Calculated properties

AgAlTe<sub>2</sub> (silver aluminum telluride) (R-3m), (11-20) slab, 8.2 Å film by PBE -> calculated direct gap E<sub>g</sub>,dir 2.230 eV [experiment: bulk AgAlTe2 (I-42d): band gap = 2.27 eV (300 K, room-temperature measurement quoted from Tell et al.)]
Na<sub>2</sub>Te (sodium telluride) (Fm-3m) by LDA -> mean atomic volume 30 Å3/atom [experiment: volume = 32.60 Å³/atom (diffraction)]
GeSc2Te2S2 (I-4m2) by r2SCAN (remark: doubtful: it includes the strain energy of another functional's geometry) -> formation energy from the elements -1.1 eV per atom
Zn<sub>5</sub>S<sub>2</sub>Se<sub>2</sub>Te (11-20) (R3m), 4.0 Å film by PBE -> ionization energy 5.7 eV
HfZrO<sub>4</sub> (HZO) (Pmmn), (100) slab, 3.6 Å film by HSE06@PBE -> E<sub>vac</sub> − E<sub>CBM</sub> 1.8 eV
InGa<sub>3</sub>N<sub>2</sub>As<sub>2</sub> (Pm) by PET-OMat-S (machine-learned potential) -> incompressibility 84 GPa
alpha-Si3N4 (P31c) by PBEsol (remark: doubtful: it includes the strain energy of another functional's geometry) -> formation energy from the elements -1.2 eV per atom [experiment: formation enthalpy = -828.9 kJ/mol (α)]
Al<sub>5</sub>PAs<sub>3</sub>Sb (11-20) (R3m), 8.2 Å film by LDA (remark: doubtful: it includes the strain energy of another functional's geometry) -> specific surface energy 0.8 J/m²
GeSnSi<sub>4</sub>N<sub>8</sub> (P1), aluminum atom occupying a silicon lattice site (Al<sub>Si</sub>) (site 4 of 4), 1 in 8 by PBEsol -> lattice parameter a 5.790 Å, b-axis length 5.842 Å, c lattice constant 5.839 Å, average distance from the impurity site to the 4 nearest atoms 1.926 Å, atomic volume change ΔΩ/Ω<sub>0</sub> 1.303 %
AlGa<sub>2</sub>B<sub>3</sub>P<sub>6</sub> (Cm) by PBE -> average distance from Ga to its 4 nearest neighbors 2.298 Å, average distance from Al to its 4 nearest neighbors 2.293 Å
paratellurite (tellurium dioxide) by PBE -> lattice parameter a 4.976 Å, c lattice constant 7.628 Å [experiment: a = 4.81, c = 7.613 Å (paratellurite, tetragonal)]
ScInN<sub>2</sub> (P2/m) by GW (G₀W₀@PBE) -> calculated bandgap 2.5 eV
Zr<sub>6</sub>C<sub>5</sub>N (P-3m1), neutral zirconium monovacancy (V<sub>Zr</sub>) (site 1 of 3), 36-atom cell by LAK -> DOS near E<sub>F</sub> (about ±0.4 eV) 0.175 states/eV per atom
YGaO<sub>3</sub> (R32), neutral oxygen monovacancy (V<sub>O</sub>) (next to 2 Ga and 2 Y), 40-atom cell by PBEsol -> mean outward NN displacement Δr around the defect -0.100 Å, max. displacement of host atoms 0.662 Å
GaAlO<sub>3</sub> (R3c) by SevenNet-0 (machine-learned potential) -> mean atomic volume 9 Å3/atom
AuO<sub>2</sub> (gold dioxide) (I4<sub>1</sub>/amd), (001) slab, 4.7 Å film by PBEsol -> specific surface energy 1.5 J/m²